Formula; Space group; experiment; Method; Phonon-corrected volume V at room temperature from the r2SCAN meta-GGA [Å3/atom]
Au2C2Hf3; No. 166; -; r²SCAN, at 300 K with vibrations; 15.82
Ta6Au3N2; C2/m; -; r²SCAN, at 300 K with vibrations; 15.58
CaGe2O5; No. 15; CaGe2O5 (P1): volume = 11.28 Å³/atom (diffraction); r²SCAN, at 300 K with vibrations; 11.10
chalcopyrite magnesium silicon arsenide; -; -; r²SCAN, at 300 K with vibrations; 23.55